Calculated properties

InTe (indium monotelluride) [R3m, No. 160] by SevenNet-l3i5+D3(BJ) (machine-learned potential) => volume 34.9 Å³/atom; vs measured: InTe (Fm-3m): volume 29.22 Å³/atom (diffraction)
ZnMgO₂ [P4̄m2, No. 115] by PBE => volume 12.2 Å³/atom
ZrHf [P3̄m1, No. 164] by PET-OMAD-S (machine-learned potential) => volume 21.8 Å³/atom
HfN (hafnium nitride) [Immm, No. 71] by PBEsol => volume 11.3 Å³/atom; vs measured: HfN (Fm-3m): volume 11.53 Å³/atom (diffraction)